First-principles data

crystal & space group & method & remark & V/N [Å³ per atom] & measured \\
\hline
beta-tridymite silicon(IV) oxide & P6$_3$/mmc, no. 194 & MACE-MPA-0+D3(BJ) (machine-learned potential) & - & 17.2 & volume 15.23 Å³/atom (diffraction) \\
Ga1 In1 P1 Sb1 & Cm, no. 8 & PBEsol & - & 26.9 & - \\
trisilver tetroxide & P2$_1$/c, no. 14 & MACE-MPA-0 (machine-learned potential) & - & 13.7 & volume 12.84 Å³/atom (diffraction) \\
Cr2AsSb & P-6m2 & PBE & - & 18.4 & - \\
Fe4Pt4NiPd3 & P1 & EAM (force field) & - & 13.2 & - \\
SnGe & P63/mmc & PET-MAD-S 1.6 (machine-learned potential) & doubtful: it relaxed to a cell whose proportions differ from the given one's by over 8% & 24.5 & - \\
Pb4 S3 Te1 & Pm$\bar{3}$m, no. 221 & PBEsol & - & 28.3 & - \\
wurtzite aluminium antimonide & P6$_3$mc, no. 186 & PBE & - & 30.0 & AlSb (F-43m): volume 28.86 Å³/atom (diffraction) \\
Ba2 O6 Ti1 Zr1 & Fm$\bar{3}$m, no. 225 & PBE & - & 14.1 & - \\
Cr1 Mo1 N6 W4 & P1, no. 1 & PBE & - & 10.1 & - \\
C1 Ge4 Pb1 Si3 Sn1 & Cm, no. 8 & PBE & - & 22.3 & - \\
β1-Cu$_3$Al & - & EAM (force field) & - & 11.3 & - \\
Bi2SeTe2 & R3m & PET-MAD-S 1.6+D3(BJ) (machine-learned potential) & - & 32.7 & - \\
Ge1 O4 Ti1 & Cmmm, no. 65 & PBE & - & 10.2 & - \\
In2GaP3 & I-4m2 & PBEsol & - & 23.5 & - \\
P-aurous bromide & - & PET-OMat-S+D3(BJ) (machine-learned potential) & - & 27.2 & volume 28.02 Å³/atom (diffraction) \\
O4 Ti1 W1 & I$\bar{4}$m2, no. 119 & PBE & - & 11.2 & - \\
In2 S1 Se1 & P6$_3$mc, no. 186 & PBE+D3(BJ) & - & 27.8 & - \\
rhombohedral lithium metaniobate & R3c, no. 161 & SevenNet-l3i5 (machine-learned potential) & - & 11.1 & volume 10.61 Å³/atom (293 K, diffraction) \\
Heusler FeCo$_2$Ge & Fm$\bar{3}$m, no. 225 & PBEsol & - & 11.3 & - \\
scandium monosulphide & Immm, no. 71 & PBEsol & - & 17.1 & ScS (Fm-3m): volume 17.23 Å³/atom (diffraction) \\
rocksalt thorium nitride & Fm$\bar{3}$m, no. 225 & r²SCAN & - & 17.3 & volume 17.01 Å³/atom (diffraction) \\
Mn2 S1 Te1 & R3m, no. 160 & PBE & - & 26.5 & - \\
Al6 As2 P1 Sb3 & Pm, no. 6 & PET-OMat-S (machine-learned potential) & - & 26.2 & - \\